KZn2(BO3)Cl2 (R32): theory against experiment

Band gap. In the lab it is 6.39 eV (optical gap, UV absorption) and 6.42 eV (optical gap, UV absorption edge). Calculations give 4.28 eV with r2SCAN+D4, 5.53 eV with HSE06, 3.82 eV with PBEsol, 5.72 eV with HSE06@PBE, 4.21 eV with MS-B86bl, 3.87 eV with PBE+D3, 6.05 eV with TASK, 3.77 eV with LDA, 4.35 eV with r2SCAN, 8.56 eV with DD-RSH-CAM, 6.28 eV with PBE0, 4.67 eV with MGGAC, 4.21 eV with SCAN and 3.80 eV with LDA+U.

Lattice constant a. In the lab it is 4.962 Å (293 K, X-ray diffraction). Calculations give 4.955 Å with PBEsol, 4.956 Å with HSE06 and 4.948 Å with r2SCAN.

Lattice constant c. In the lab it is 26.386 Å (293 K, X-ray diffraction). Calculations give 26.85 Å with HSE06, 26.38 Å with r2SCAN and 25.81 Å with PBEsol.